As2BaMgSr [Cmc21, no. 36], (021) slab by r2SCAN+rVV10 (remark: may be polar) -> surface energy 0.89 J/m²
barium pernitride (BaN2) [C2/c, no. 15], (111) slab by DFT-PBEsol -> work function 2.06 eV
magnesium cyanamide (MgCN2) [I-42d, no. 122] by DFT-HSE06 -> calculated band gap 5.46 eV
R-phase bismuth ferrite by r2SCAN+U -> volume 12.5 Å³ per atom [experiment: volume 12.47 Å³/atom (295 K, diffraction)]
BaSn3S4 [Pm] by r2SCAN+rVV10 -> shear modulus 23 GPa, Young's modulus 57 GPa
hafnon (hafnium silicate) by DFT-HSE06 -> calculated least direct gap 7.63 eV, calculated band gap with spin-orbit coupling 7.24 eV [experiment: HfSiO4 (amorphous): band gap 6.0 eV]
O7Sc3W [C2221, no. 20] by r2SCAN+U -> density 5.69 g/cm³, energy above competing phases 76 meV/atom
AgCdInS3 [Cm], (010) surface by r2SCAN+rVV10 -> surface energy 0.53 J/m²
AlAsO4 [I-4] by AFQMC on cohesion (against r2SCAN) -> correction by AFQMC to the cohesive energy 0.04 eV per atom
Hg2P4SiSn [I-4, no. 82] by DFT-r2SCAN -> energy of formation -0.06 eV per atom
BaBeFO4P [Cc, no. 9] by r2SCAN0 -> volume 12.3 Å³ per atom [experiment: BaBeFO4P (P1): volume 12.49 Å³/atom (diffraction)]
Ca2O6TiW [P21/c, no. 14] by r2SCAN+U -> bulk modulus 187 GPa
cobalt pyrovanadate (Co2V2O7) [P21/c, no. 14] by r2SCAN+U -> net moment 0.00 μB per atom
Zr3Ni4Sb4 [I-42m] by DFT-PBEsol -> calculated least direct gap 1.03 eV, calculated band gap with spin-orbit coupling 0.61 eV
CoCuLa3 [P-1, no. 2], (121) slab, no spin by DFT-r2SCAN -> work function 2.85 eV
Ni2In-type dicobalt germanide, (0001) slab by DFT-r2SCAN -> work function 4.35 eV
B8Mn3Mo3 [Pmm2, no. 25], (110) slab by DFT-r2SCAN -> surface energy 2.24 J/m²
CdMg2Se2Te [Cmc21, no. 36] by HSEsol -> calculated band gap 2.74 eV
Fe3Mn4 [P1, no. 1] by DFT-r2SCAN -> energy of formation 0.15 eV per atom
AlNTi2 [P63/mmc, no. 194], (10-11) slab by DFT-r2SCAN -> surface energy 2.09 J/m²
NdFeO3 [Pnma] by r2SCAN+U -> volume 11.9 Å³ per atom [experiment: volume 11.82 Å³/atom (293 K, diffraction)]
GeScSe3 [R-3, no. 148], light: lamp, lifetime: 1, gap: HSE06, bands: semilocal, electron mobility: 0.12 by HSE06, with r2SCAN's spin-orbit correction (remark: with an input set by hand) -> calculated band gap in the cell 1.81 eV
Ge2SSe [P21/m, no. 11] by r2SCAN+rVV10 -> shear modulus 22 GPa, Young's modulus 52 GPa
Li2Ni3O8Rh [C2/m, no. 12] by r2SCAN+U -> calculated band gap 0.20 eV